In3GaSe3S [#26], two-dimensional (2D) nanosheet, 1 layer thick by HISS -> calculated band gap Eg 2.77 eV
MoCo3Ni4 [#139] by PBEsol+DMFT -> calculated band gap Eg 0.00 eV
BeZnTe2(010) [#26], t_film = 14.3 Å by HSE03 -> calculated band gap Eg 2.43 eV
TiTa2C2 [#15] by DFT (PBEsol) -> calculated band gap Eg 0.00 eV
Rh2Ni3(001) [#71], t_film = 6.4 Å by HSE06 hybrid DFT -> calculated band gap Eg 0.00 eV
B11 TiAu [P4/nmm], (100) surface, 8.3 Å film by HISS -> calculated band gap Eg 0.00 eV
KRbCa2As2 [#99] by HSE06 hybrid DFT -> calculated band gap Eg 1.98 eV
Ba4SnP(101) [#123], t_film = 13.7 Å by r2SCAN meta-GGA -> calculated band gap Eg 0.00 eV
ZrSnS2Se2 [#31], two-dimensional (2D) nanosheet, 1 layer thick by HISS -> calculated band gap Eg 1.02 eV
Ti3Nb2C4 [C2/m] by DFT-LDA -> calculated band gap Eg 0.00 eV
YAg2GaAl [P4/nmm] by DFT (PBEsol) -> calculated band gap Eg 0.00 eV
Sr2OSe [#63] by r2SCAN+D4 -> calculated band gap Eg 2.43 eV
FeCu8(100) [#139], t_film = 7.6 Å by HSE12 (remark: not the ground state) -> calculated band gap Eg 0.00 eV
YHSe2 [#11], two-dimensional (2D) nanosheet, 2-layer-thick film by N12-SX -> calculated band gap Eg 2.73 eV
Ta2WMn(001) [#51], t_film = 8.8 Å by HSE06 hybrid DFT -> calculated band gap Eg 0.00 eV
CsSnSbBr6 [P312], (11-20) surface, 3.7 Å film by DFT (PBEsol) -> calculated band gap Eg 2.28 eV
corundum-type vanadium trioxide(10-11) [#167], t_film = 6.0 Å by HSE12 -> calculated band gap Eg 1.72 eV [measured: bulk V2O3 (monoclinic, antiferromagnetic insulator, C2/c): band gap = 0.75 eV (single crystal, optical conductivity)]
Sc8C4S2TeSe [#44] by DFT-LDA -> calculated band gap Eg 0.00 eV
Cs2NiBr5(100) [#107], t_film = 15.0 Å by r2SCAN meta-GGA -> calculated band gap Eg 0.58 eV
Y2CF2(11-20) [#164], t_film = 9.1 Å by HSE03+SOC -> calculated band gap Eg 1.40 eV
ScTi3In3 [#176] by r2SCAN+D3(BJ)-ATM -> calculated band gap Eg 0.00 eV
Tl2CdGeS4(001) [#121], t_film = 6.5 Å by HSE06 hybrid DFT -> calculated band gap Eg 0.71 eV
Ba2AuP(110) [#225], t_film = 13.8 Å by DFT (PBEsol) -> calculated band gap Eg 0.49 eV
Pt2B(010) [#58], t_film = 8.4 Å by HSE06 hybrid DFT -> calculated band gap Eg 0.00 eV